In₂BiP in P4̄m2; HSE06 hybrid DFT; theoretical band gap 0.00 eV
Nb₃V₂Cr in Cmmm, +1.2% biaxial strain in the (001) plane; vdW-DF3-opt2; theoretical band gap 0.00 eV
Co₃InN in Pm3̄m, on the lattice of Co3PdN; DFT-LDA; theoretical band gap 0.00 eV
ordered In₀.₂Al₀.₈Sb₀.₈As₀.₂ in R3m; AM05; theoretical band gap 0.00 eV
ordered Zr₀.₅Ti₀.₅NbN in Pm; HSE06 hybrid DFT; theoretical band gap 0.00 eV
MAX-phase Ti₂CGe, +1% biaxial strain in the (10-10) plane; HSE06 hybrid DFT; theoretical band gap 0.00 eV; vs measured: unstrained Ti2CGe (P63/mmc): band gap 0 eV (a metal, no gap)
18R-ZnS in R3m; DSH; theoretical band gap 3.99 eV; vs measured: ZnS (phase not stated): band gap 3.67 eV (bulk)
LiCuGa₂Se₂S₂ in C2, -1.2% biaxial strain in the (010) plane; GLLB-SC; theoretical band gap 2.72 eV
MgLaIr₂Ge₂ in P3̄m1; WC; theoretical band gap 0.00 eV
glaserite-type K₃LuV₂O₈; r²SCAN+D3(BJ)-ATM; theoretical band gap 3.80 eV
AcAg₂BS₄ in I222; DD-PBE0; theoretical band gap 1.54 eV
PbSnSSe in P2/m, +1.6% biaxial strain in the (010) plane; HSEsol+SOC; theoretical band gap 0.00 eV
Ti₂PtNiGe₂ in P4̄m2; r2SCAN meta-GGA; theoretical band gap 0.44 eV
ordered Mg₀.₂₅Zn₀.₇₅S in P4̄3m, -4.5% biaxial strain in the (001) plane, other dimensions held; DFT (PBEsol); theoretical band gap 2.64 eV; vs measured: Mg0.25Zn0.75S (alloy, P63mc): band gap 3.95 eV (film, 300 K, optical transmission)
Ba₂SrCaCd in P4/mmm; DFT (PBEsol); theoretical band gap 0.00 eV
Fe₂Pd₄CuPt in Cmmm, at 12 GPa; AM05; theoretical band gap 0.00 eV